Calculated properties

compound & symmetry & system & method & remark & electron affinity χ [eV] & expt. \\
\hline
orthorhombic SiGe & Pmma & (100) facet, slab thickness 15.8 Å, H-passivated & HSE06@PBE & - & 3.43 & - \\
trigonal Cd$_{2}$SSe & P3m1 & (11$\bar{2}$0) facet, 6.4 Å thin film & HSE06@PBE & - & 3.90 & - \\
α-elemental tin & Fd$\bar{3}$m & (001) facet, slab thickness 8.3 Å, H-passivated & GGA-PBE & - & 4.28 & - \\
trigonal SnSSe & P3m1 & ultrathin sheet, 2L & revPBE+D3(BJ) & - & 4.96 & - \\
tetragonal strontium hydride bromide & P4/nmm & (100) facet, 10.5 Å thin film & r²SCAN & - & 1.20 & - \\
BiSbSeTe2 & - & sheet & PW91 & doubtful & 4.91 & - \\
wurtzite gallium(III) nitride & - & (10$\bar{1}$0) facet, 8.3 Å thin film & r²SCAN & - & 3.82 & electron affinity 4.06 eV ((10-10) face, scanning tunnelling spectroscopy in vacuum) \\
rhombohedral WSSe & R3m & ultrathin sheet, 1 monolayer & DFT-LDA & doubtful & 3.60 & - \\
gamma-SnF2 & P41212 & (001) surface, 12.4 Å film & MS2 & - & 2.38 & - \\
SrCaPCl & P4/mmm & (110) surface, 15.2 Å film & PBEsol+D3(BJ) & - & 2.73 & - \\
trigonal tellurium & P3$_{1}$21 & (0001) facet, 11.9 Å thin film & GGA-PBEsol & doubtful & 5.05 & Te (P3121): electron affinity 4.44 eV (298 K) \\
Mg2CdZnO4 & P4mm & (110) surface, 11.1 Å film & GGA-PBEsol & - & 3.92 & - \\
trigonal CuAgCl$_{2}$ & P3m1 & (11$\bar{2}$0) facet, 3.9 Å thin film & GGA-PBEsol & - & 3.81 & - \\
MgSr$_{2}$H$_{6}$ & - & thin (10$\bar{1}$0)-oriented layer, approximately 9 Å thick, indexed in the ordered unit cell, with Cl on the outermost H sites & HSE06@PBE & - & 1.35 & - \\
Sb$_{2}$SeTe$_{2}$ & - & ultrathin sheet, +0.75% in-plane biaxial strain & LAK & doubtful & 4.54 & - \\
orthorhombic InSc$_{4}$N$_{5}$ & Immm & (010) facet, 6.8 Å thin film & DFT-LDA & - & 3.59 & - \\
monoclinic MoWS$_{4}$ & Cm & ultrathin sheet, 1 monolayer & HSE & - & 3.83 & - \\
indium(III) phosphide & - & thin (110)-oriented layer, approximately 10 Å thick, with Sb on the outermost P sites & PBE+D4 & - & 3.92 & - \\
tetragonal CaSrTe$_{2}$ & P4/mmm & (110) facet, 9.7 Å thin film & PBEsol+D3(BJ) & - & 2.49 & - \\
monoclinic BiSb$_{5}$Se$_{3}$Te$_{6}$ & Cm & ultrathin sheet, 1 monolayer & rVV10 & - & 4.61 & - \\
antifluorite disodium selenide & - & (110) facet, 4.8 Å thin film & GGA-PBEsol & - & 2.23 & - \\
B-tantalum(V) oxide & - & (001) facet, 10.7 Å thin film & HSEsol & - & 5.23 & Ta2O5 (phase not stated): electron affinity 3.3 eV \\
rhombohedral indium sesquioxide & - & (0001) facet, 9.6 Å thin film & DFT-LDA & - & 5.23 & In2O3 (Ia-3): electron affinity 4.5 eV \\
rhombohedral elemental bismuth & R$\bar{3}$m & (11$\bar{2}$0) facet, 6.9 Å thin film & DFT-LDA & - & 4.28 & - \\